Computed values

LaRhAl4Si2 [P4/mmm] by PET-OMAD-S (machine-learned potential) -> bulk elastic modulus 96 GPa
YCu [Pm-3m, no. 221] by DFT (PBEsol) -> bulk elastic modulus 78 GPa [lab value: bulk modulus = 70.1 GPa (single crystal, from measured single-crystal elastic constants)]
Sr2ScTaO6 [P4/mmm, no. 123] by MACE-MPA-0 (machine-learned potential) -> bulk elastic modulus 150 GPa
Ca4AsTe2Cl [I4/mmm] by DFT (PBEsol) -> bulk elastic modulus 38 GPa
In4NPAs2 [I-4, no. 82] by PET-OMat-S (machine-learned potential) -> bulk elastic modulus 62 GPa
Hf2ZrTiN4 [Pmmm, no. 47] by SevenNet-l3i5 (machine-learned potential) -> bulk elastic modulus 257 GPa
CaTa2O6 [P-31m, no. 162] by DFT (PBEsol) -> bulk elastic modulus 112 GPa
Ti2NbRh3 [P4/mmm, no. 123] by DFT (PBEsol) -> bulk elastic modulus 222 GPa
Hf2GaC [P63/mmc, no. 194] by DFT (PBEsol) -> bulk elastic modulus 149 GPa
Cs2RbBi3Te2SSe3 [P1, no. 1] by DFT (PBEsol) -> bulk elastic modulus 31 GPa
AlWCN [P3m1] by PET-OMat-S (machine-learned potential) -> bulk elastic modulus 208 GPa
Cs6AgAu3I2 [I4mm] by MACE-MPA-0+D3(BJ) (machine-learned potential) -> bulk elastic modulus 13 GPa
ordered Mo3Ge0.5Si0.5 [Pm-3, no. 200] by PET-MAD-S 1.6 (machine-learned potential) -> bulk elastic modulus 211 GPa
Ca2ScS3 [P-3m1, no. 164] by r2SCAN meta-GGA -> bulk elastic modulus 74 GPa
NbTi2Mo3 [Amm2, no. 38] by DFT (PBEsol) -> bulk elastic modulus 193 GPa
Zn3SeTe2 [Pmm2, no. 25] by Stillinger-Weber (force field) -> bulk elastic modulus 68 GPa
Ba3Pd3Zn3CdSi2 [Cm, no. 8] by DFT (PBEsol) -> bulk elastic modulus 56 GPa
Ti2RuMoC4 [P2/m, no. 10] by PET-MAD-S 1.6 (machine-learned potential) -> bulk elastic modulus 273 GPa
Zn2Cd3S3Se2 [R3m, no. 160] by DFT (PBEsol) -> bulk elastic modulus 61 GPa
Ca2Co2Ge2C [C2/m] by DFT (PBEsol) -> bulk elastic modulus 88 GPa
La3Y3In2GaGe3 [C2, no. 5] by DFT (PBEsol) -> bulk elastic modulus 66 GPa
HfTeS4 [C2/m] by rVV10 -> bulk elastic modulus 36 GPa
Ba2Mn4Pb3Ge [Amm2, no. 38] by DFT (PBEsol) (remark: not the ground state) -> bulk elastic modulus 46 GPa
ordered Nb4Mo0.5W0.5 [P-1, no. 2] by DFT (PBEsol) -> bulk elastic modulus 202 GPa
TaPd [P4/mmm, no. 123] by SevenNet-l3i5 (machine-learned potential) -> bulk elastic modulus 206 GPa
Hf2AlC [R-3m] by HSE06 hybrid DFT -> bulk elastic modulus 139 GPa
Ba3CaSe4 [Cmmm] by PET-OMAD-S (machine-learned potential) -> bulk elastic modulus 41 GPa
HfZrPd2Cu2Al2 [P-4m2, no. 115] by DFT (PBEsol) -> bulk elastic modulus 157 GPa
Y2ScNiCu2Al3 [Amm2, no. 38] by SevenNet-l3i5 (machine-learned potential) -> bulk elastic modulus 86 GPa
OsSi2 [P4/mmm, no. 123] by DFT (PBEsol) -> bulk elastic modulus 203 GPa
AlTiZnGa [Pmmm, no. 47] by HSE06 hybrid DFT -> bulk elastic modulus 115 GPa
ZnZr3Ti2 [P4/mmm, no. 123] by DFT (PBEsol) -> bulk elastic modulus 104 GPa